When Ga6 In1 P7 (space group I-4m2) (+1% biaxial strain in the (110) plane) is calculated with HSE, the volume per atom is 21.3 Å3/atom. When In1 Zr3 (space group P6₃/mmc) is calculated with r²SCAN, the formation energy from the elements is -0.28 eV/atom. When K1 O6 Pb1 Ta2 (space group Fm-3m) is calculated with GGA-PBEsol, the volume per atom is 12.9 Å3/atom. When Mn8 Sn1 (space group I4/mmm) (-1% uniaxial strain along [001]) is calculated with LDA, the DOS within ~0.2 eV of E_F is 1.163 states/eV per atom. When N5 Nb2 Ti1 Zr2 (space group R3m) is calculated with MACE-MPA-0 (machine-learned potential), the bulk modulus B is 273 GPa. When ordered GaP₀.₆As₀.₄ (space group C2) (-2% biaxial strain in the (010) plane) is calculated with r²SCAN (remark: doubtful), the electron effective mass m* is 0.30 m_e. We ran GGA-PBEsol on Ga1 Mn1 Nb1 Ru1 (space group F-43m) (-3% biaxial strain in the (001) plane) and found that its net magnetization is 0.22 Bohr magnetons per atom. We ran GGA-PBEsol on C1 Zn1 Zr2 (space group P6₃/mmc) and found that its DOS within ~0.2 eV of E_F is 0.761 states/eV per atom. When Al5 Co4 Pt1 (space group P4/mmm) is calculated with r²SCAN, the formation energy from the elements is -0.64 eV/atom. We ran HSE12 on Co2 Cu3 Ni6 Ru4 (space group C2/m) (-1.5% uniaxial strain along [010]) and found that its calculated E_gap is 0.00 eV. When ordered Ga₀.₇₅Al₀.₂₅As (space group Cm) is calculated with LDA, the formation energy from the elements is -0.36 eV/atom. When Hf1 Sn1 Ti3 Zr3 (space group P3m1) is calculated with PET-MAD-S 1.6 (machine-learned potential) (remark: without LO-TO splitting), the highest Γ-point phonon frequency is 225 1/cm. When Ca2 Ga2 O5 (space group Ima2) (+2% biaxial strain in the (001) plane) is calculated with r²SCAN, the maximum first-shell bond length around calcium is 2.562 Å and the relative change in the (001) interplanar spacing is -1.350 %. When A15 Ta₃Sn (at 8 GPa) is calculated with LAK, the DOS within ~0.2 eV of E_F is 0.982 states/eV per atom. We ran GGA-PBEsol on B1 Fe1 Ta1 (space group Cmcm) (at 8 GPa) and found that its calculated E_gap is 0.00 eV. We ran GGA-PBEsol on As3 Ga4 N1 (space group Cm) and found that its DOS within ~0.2 eV of E_F is 0.061 states/eV per atom. When Ba7Al3O2 (space group Cmmm) is calculated with r²SCAN, the formation energy from the elements is -1.02 eV/atom. We ran rMS-RPBEl on Al1 Fe3 Ge2 (space group P6/mmm) and found that its DOS within ~0.2 eV of E_F is 0.432 states/eV per atom, its spin polarization near E_F is -51.11 % and its maximum spin magnetic moment on a single atom is 1.649 μ_B. We ran GGA-PBEsol on Fe1 I1 Se2 (space group C2/m) and found that its mean bond length between the Se site and its 4 nearest neighbours is 2.487 Å. We ran rigid-ion Morse (force field) on Li2 O1 (space group Pnma) and found that its volume per atom is 7.8 Å3/atom. Measurements on Li2 O1 (Fm-3m) find a volume of 8.19 Å³/atom (diffraction). When NiAs-type IrSn is calculated with r²SCAN, the elastic Debye temperature θ_D is 268.6 K. When La1 Ni1 O3 (space group Imma) (-3% biaxial strain in the (001) plane) is calculated with PBEsol+DMFT, the largest persistent d-electron local moment in the paramagnet is 0.520 μ_B, the largest equal-time local magnetic moment of any d shell is 1.333 μ_B and the quasiparticle mass enhancement 1/Z is 2.535. We ran LDA on Fe1 Pt5 Zn4 (space group P4/mmm) and found that its net magnetization is 0.33 Bohr magnetons per atom. We ran BEEF-vdW on Cu1 Fe3 (space group P4/mmm) (on the lattice of Fe3Ir) and found that its net magnetization is 1.96 Bohr magnetons per atom. We ran OFR2 on Fe4 Ge2 Ir1 Ni1 (space group P-4m2) and found that its DOS within ~0.2 eV of E_F is 0.472 states/eV per atom, its spin polarization near E_F is -9.84 % and its maximum spin magnetic moment on a single atom is 2.689 μ_B. When Pb3Ge3S2Se4 (space group P-3m1) is calculated with GGA-PBEsol, the minimum optical phonon frequency ω_min at the Γ point (imaginary modes negative) is -58.56 1/cm. When ordered Hf₀.₂₅Zr₀.₇₅CoFeIn (space group P-43m) is calculated with GGA-PBEsol, the volume per atom is 14.6 Å3/atom. We ran PBEsol+D3(BJ) on Cl6 Cs1 I1 (space group R-3) (-4.5% biaxial strain in the (0001) plane) and found that its median energy of optical transitions is 4.438 eV, its strain energy is 16.62 meV atom⁻¹, its half-trace of the in-plane stress tensor (compression negative) is -2.347 GPa and its reciprocal of the direction-averaged inverse hole effective mass is 1.289 m_e. We ran GGA-PBEsol on As4 Be2 Pb1 Sn1 (space group I-4) (at 4 GPa) and found that its DOS within ~0.2 eV of E_F is 0.032 states/eV per atom. We ran PET-MAD-S 1.6 (machine-learned potential) on YScN2 (space group C2/m) and found that its volume per atom is 13.1 Å3/atom. We ran SOGGA on Mo3 Nb5 (space group P4/mmm) and found that its DOS within ~0.2 eV of E_F is 0.777 states/eV per atom. When Pd1 Pt5 (space group C2/m) (-1.5% uniaxial strain along [010]) is calculated with r²SCAN, the volume per atom is 15.2 Å3/atom.